Calculated properties

NdCuOSe in P4/nmm, (103) surface
functional: r²SCAN
specific surface energy: 0.76 J m⁻²

(100) LiBaSrPt surface in No. 216, another cut of the same face
functional: r²SCAN
specific surface energy: 0.55 J m⁻²

Li3La2P3 in No. 166
functional: r2SCAN+rVV10
density: 4.01 g cm⁻³
atomisation energy per atom: 4.32 eV per atom

Zr2GaC MAX phase
functional: r2SCAN+rVV10
magnetization M: 0.00 μB per atom

B2 HfPt
functional: r²SCAN
E_form: -1.01 eV per atom
experiment: HfPt (Cmcm): formation enthalpy -226 kJ/mol (experimental value quoted from Gachon et al.)

half-Heusler TiPtSb
functional: r2SCAN+rVV10
calculated E_g: 0.00 eV

Ru: the Ru(0001) surface with 2 C and 2 O added, structure d13577
functional: PBEsol
relative energy (starting structure = 0): -0.46 eV

Sc2(HPO3)3 in P63/m
functional: r²SCAN
calculated E_g: 5.32 eV

Ca3Sb2 (calcium antimonide) in No. 62
functional: r2SCAN+rVV10
V/N: 31.8 Å³ per atom

1.4-µm-thick GaIn3P4 doped at 2.2×10¹⁶ cm⁻³
functional: GGA-PBEsol
ΔE vs. binaries: 16.0 meV/atom

Ta5Si3As in No. 2
functional: r2SCAN+rVV10
magnetization M: 0.00 μB per atom

HfZr2Ir3Sb3 in Imm2
functional: r2SCAN+D4
V/N: 20.9 Å³ per atom